hybrid DFT (HSE06) run on sodium hexatitanate (Na2Ti6O13) [P-1], Zr substituting for Ti (Zr_Ti) (site 2 of 3), substitution level 1/12 finished: calculated largest energy gap near the Fermi level = 4.639 eV, calculated highest occupied to lowest unoccupied eigenvalue gap = 4.639 eV [experimental value: undoped Na2Ti6O13 (C2/m): band gap = 3.5 eV (powder)]
HSE06+D3(BJ) run on CaCdI4 [C2/m], neutral antisite I on the Ca sublattice (I_Ca), supercell size: 36 atoms finished: calculated largest energy gap near the Fermi level = 1.381 eV, calculated highest occupied to lowest unoccupied eigenvalue gap = 1.189 eV, net spin magnetisation per cell = 3 μB, largest on-site spin moment = 1.193 μB
DD-r²SCANH run on HfSnPt2S8 [Cm], Bi substituting for Sn (Bi_Sn), substitution level 1/4 (remark: doubtful) finished: calculated largest energy gap near the Fermi level = 0.756 eV, calculated highest occupied to lowest unoccupied eigenvalue gap = 0.756 eV
hybrid DFT (HSE06) run on Ga4NPAs2 [P-4m2] finished: calculated largest energy gap near the Fermi level = 0.737 eV, calculated highest occupied to lowest unoccupied eigenvalue gap = 0.737 eV
DFT-LDA run on delafossite YCuO2 [R-3m], Pb substituting for Y (Pb_Y), substitution level 1/7 finished: calculated largest energy gap near the Fermi level = 2.576 eV, calculated highest occupied to lowest unoccupied eigenvalue gap = 0.000 eV [experimental value: undoped YCuO2 (phase not stated): optical gap = 3.5 eV]
optPBE-vdW run on Cd3Hg2ZnSbSe5 [P1], pair in the close arrangement finished: calculated largest energy gap near the Fermi level = 0.243 eV, calculated highest occupied to lowest unoccupied eigenvalue gap = 0.243 eV
hybrid DFT (HSE06) run on In5GaP6 [C2], neutral antisite In on the P sublattice (In_P) (site 1 of 3), supercell size: 36 atoms finished: calculated largest energy gap near the Fermi level = 0.488 eV, calculated highest occupied to lowest unoccupied eigenvalue gap = 0.274 eV
optPBE-vdW run on α-Cu3V2O8 [P-1], C substituting for O (site 2 of 4), 1 in 16 finished: calculated largest energy gap near the Fermi level = 0.605 eV, calculated highest occupied to lowest unoccupied eigenvalue gap = 0.000 eV [experimental value: undoped Cu3V2O8 (P-1): band gap = 2.18 eV (powder, diffuse reflectance)]
DFT-LDA run on Ruddlesden–Popper Sr3Ti2O7 [I4/mmm] finished: calculated largest energy gap near the Fermi level = 1.877 eV, calculated highest occupied to lowest unoccupied eigenvalue gap = 1.877 eV [experimental value: band gap = 3.2 eV (layered perovskite)]
HISS run on CdIn4P4S [R3m], Al substituting for In (site 4 of 4), 1 in 16 finished: calculated largest energy gap near the Fermi level = 1.856 eV, calculated highest occupied to lowest unoccupied eigenvalue gap = 1.856 eV
AK13 run on YPS [Pnma], Te substituting for S (Te_S) (site 2 of 2), substitution level 1/16 finished: calculated largest energy gap near the Fermi level = 0.770 eV, calculated highest occupied to lowest unoccupied eigenvalue gap = 0.770 eV
DFT (r2SCAN) run on ordered CdS0.25Te0.75 [P-4m2], neutral Cd vacancy defect (Vac_Cd) (next to 2 S and 2 Te), supercell size: 32 atoms finished: calculated largest energy gap near the Fermi level = 1.172 eV, calculated highest occupied to lowest unoccupied eigenvalue gap = 0.000 eV
hybrid DFT (HSE06) run on PdAgO2 [C2/m], neutral Pd vacancy (4-fold site), 24-atom cell finished: calculated largest energy gap near the Fermi level = 0.407 eV, calculated highest occupied to lowest unoccupied eigenvalue gap = 0.350 eV, largest on-site spin moment = 0.351 μB
optB86b-vdW run on CaAl2Se4 [Cccm] finished: calculated largest energy gap near the Fermi level = 2.892 eV, calculated highest occupied to lowest unoccupied eigenvalue gap = 2.892 eV
DFT (r2SCAN) run on ZrSnSe4 [P2_1/m] finished: calculated largest energy gap near the Fermi level = 0.733 eV, calculated highest occupied to lowest unoccupied eigenvalue gap = 0.733 eV
HSEsol run on Al2B4N3P3 [C222], neutral N vacancy defect (Vac_N) (next to 2 B), supercell size: 48 atoms (remark: doubtful: the moment doesn't fit the electron count, so bands are partly filled on this k-mesh) finished: calculated largest energy gap near the Fermi level = 1.050 eV, calculated highest occupied to lowest unoccupied eigenvalue gap = 0.000 eV, net spin magnetisation per cell = 0.745 μB, largest on-site spin moment = 0.111 μB